Calculations on Mg<sub>2</sub>SrBa<sub>8</sub> in C2/m with DFT (r2SCAN) yield an average volume per atom of 56.0 A^3/atom.

Calculations on PdFe<sub>2</sub>KI<sub>8</sub> in P-1 with r2SCAN+U+rVV10 yield an average volume per atom of 36.8 A^3/atom.

Calculations on La6NiSb2 in P-62m with r2SCAN+rVV10 yield an average volume per atom of 30.7 A^3/atom.

With DFT (r2SCAN), we obtain for Ga<sub>5</sub>Ir<sub>6</sub>Zr in Cmmm an average volume per atom of 14.5 A^3/atom.

With DFT (r2SCAN), we obtain for AlPt<sub>6</sub>Ge in I-42m an average volume per atom of 15.0 A^3/atom.

Calculations on AlGaRb<sub>2</sub>S<sub>4</sub> in Fddd with r2SCAN+rVV10 yield an average volume per atom of 27.7 A^3/atom.

With DFT (r2SCAN), we obtain for ordered ScIn<sub>1.5</sub>Al<sub>0.5</sub> in Cmmm an average volume per atom of 21.4 A^3/atom.

Calculations on AgBiIn4Se8 in R3m with r2SCAN+rVV10 yield an average volume per atom of 27.1 A^3/atom.

Experiment gives RbAs (P212121) a volume of 34.27 Å³/atom (diffraction). With r2SCAN+rVV10, we obtain for RbAs in P2<sub>1</sub>2<sub>1</sub>2<sub>1</sub> an average volume per atom of 33.8 A^3/atom.

Calculations on CuPdZrMg in F-43m with DFT (r2SCAN) yield an average volume per atom of 16.8 A^3/atom.

With DFT (r2SCAN), we obtain for VBa<sub>4</sub>N<sub>4</sub> in P-1 an average volume per atom of 22.8 A^3/atom.

With DFT (r2SCAN), we obtain for La<sub>3</sub>CmO<sub>7</sub> in Cmcm an average volume per atom of 16.1 A^3/atom.

Calculations on CsCoMnCl6 in C2 with r2SCAN+U+rVV10 yield an average volume per atom of 29.4 A^3/atom.

Calculations on Au<sub>2</sub>ZrSc<sub>2</sub> in P4/mbm with DFT (r2SCAN) yield an average volume per atom of 20.6 A^3/atom.

As measured, Ca2SiO4 (Pnma) has a volume of 13.72 Å³/atom (diffraction). Calculations on α′H-Ca<sub>2</sub>SiO<sub>4</sub> with DFT (r2SCAN) yield an average volume per atom of 13.0 A^3/atom.

Calculations on MgBa<sub>5</sub> in C2/m with DFT (r2SCAN) yield an average volume per atom of 58.9 A^3/atom.